tellurium in P3121, no. 152, -0.5% [0001] uniaxial strain by M08-SO => calculated band gap 2.99 eV; vs experiment: unstrained Te (P3121): band gap = 0.32 eV (300 K, direct)
BaSrCdB2O6 in Cm, no. 8 by DFT-HSE06 => density 5.238 g/cm³, mean distance to the nearest neighbour 1.688 Å, lattice constant a 9.529 Å, lattice constant b 5.282 Å, lattice constant c 6.520 Å, β of the conventional cell 118.5 °
Sr3OS2 in P-3m1, no. 164 by r2SCAN+D3(BJ) => volume 23.4 Å³/atom
Ti4ZrMo3C4 in R3m, no. 160 by vdW-DF-C09 => density of states within about 0.4 eV of the Fermi level 0.854 states/eV per atom
Ba2HgTe2F2 in P-4m2, no. 115 by DFT-PBEsol (remark: doubtful) => static dielectric constant 15.4
CaYS2 in P63/mmc, no. 194 by PET-OMAD-S (machine-learned potential) => lowest optical phonon at the zone centre (negative if imaginary) 70.79 cm⁻¹
Sr2H4SeS3 in Cm, -2% uniaxial strain along [001] by r2SCAN+D3(BJ) => energy relative to the unstrained cell 0.546 meV/atom, uniaxial stress, positive in tension -0.369 GPa
tetragonal rutile tin(IV) oxide, +0.8% [110] uniaxial strain by DFT-r2SCAN => volume 12.2 Å³/atom; vs experiment: unstrained SnO2 (P42/mnm): volume = 11.97 Å³/atom (diffraction)
CdSnPAs in I212121, no. 24, biaxially strained by +1% in the (100) plane by HISS => calculated band gap 1.09 eV
Ta2InC in R3m, no. 160 by mBEEF => volume 15.2 Å³/atom
InGa3AlSb5 in R3m, no. 160 by HISS => calculated band gap 0.86 eV
cobalt monosilicide in Pnma, no. 62, +1% [010] uniaxial strain by DFT-HSE06 => calculated band gap 0.00 eV
CsRb5C2O6F2 in Pm, no. 6 by DFT-HSE06 => calculated smallest direct gap 4.899 eV
RbHO in Cmc21, no. 36 by DFT-PBEsol => volume 15.1 Å³/atom
CsRbSn2O3 in R-3m, no. 166 by DFT-r2SCAN => lowest optical phonon at the zone centre (negative if imaginary) 49.19 cm⁻¹
ordered AgBr0.2I0.8 in I4/mmm, no. 139, biaxially strained by -2% in the (110) plane by CHGNet 0.3.0+D3(BJ) (machine-learned potential) => energy relative to the unstrained cell 3.086 meV/atom, mean in-plane stress, positive in tension -0.945 GPa
cubic antiperovskite Mg3NSb by DFT-r2SCAN => volume 16.3 Å³/atom
TaPt3 in Pm-3m by rev-vdW-DF2 (remark: without LO-TO splitting) => highest zone-center phonon frequency 160 cm-1
SnPb3STeSe2 in Pmm2 by DFT-r2SCAN => volume 30.1 Å³/atom
Nb2MoRh in Fm-3m, no. 225 by PET-OMAD-S (machine-learned potential) => formation energy -0.22 eV/atom
barium molybdate(VI) in P21/m, no. 11 by DFT-PBEsol => formation energy -2.55 eV/atom; vs experiment: BaMoO4 (I41/a): formation enthalpy = -370 kcal/mol (298 K)
BaCu2As2 in P4/nmm, +1.2% shear strain between [001] and [100] by PET-OMAD-S (machine-learned potential) (remark: without LO-TO splitting) => highest zone-center phonon frequency 190 cm-1
NiCd2Zn3O6 in R3, no. 146 by HISS => largest spin moment on one atom 1.714 μB
Cd2Zn3S3Se2 in Imm2, no. 44, (010) in-plane biaxial strain of +3%, no out-of-plane cell relaxation by Stillinger-Weber (force field) => energy relative to the unstrained cell 19.94 meV/atom, mean in-plane stress, positive in tension 4.445 GPa
Ti4GeC2Sb in P-6m2, no. 187 by DFT-HSE06 => calculated band gap 0.00 eV
MgPb2S3 in P3m1, no. 156 by r2SCAN+rVV10 (remark: doubtful: it includes the strain energy of another functional's geometry) => formation energy -0.86 eV/atom
CuGePO in R3m by DFT-PBEsol (remark: without LO-TO splitting) => highest zone-center phonon frequency 645 cm-1
Sr2Ag2AsPO8 in Amm2, no. 38 by DFT-r2SCAN => static dielectric constant 10.3
In5Al3P4Sb4 in R3m, no. 160 by DFT-HSE06 => calculated band gap 0.17 eV
Mg4TeO3 in P63mc, no. 186 by DD-RSH-CAM => calculated band gap 4.33 eV
MgTiN2 in I41/amd, no. 141 by DFT (LDA) => density of states within about 0.2 eV of the Fermi level 0.030 states/eV per atom
Ba2MnTeO6 in Fm-3m by HSE12 (remark: not the ground state) => calculated band gap 3.04 eV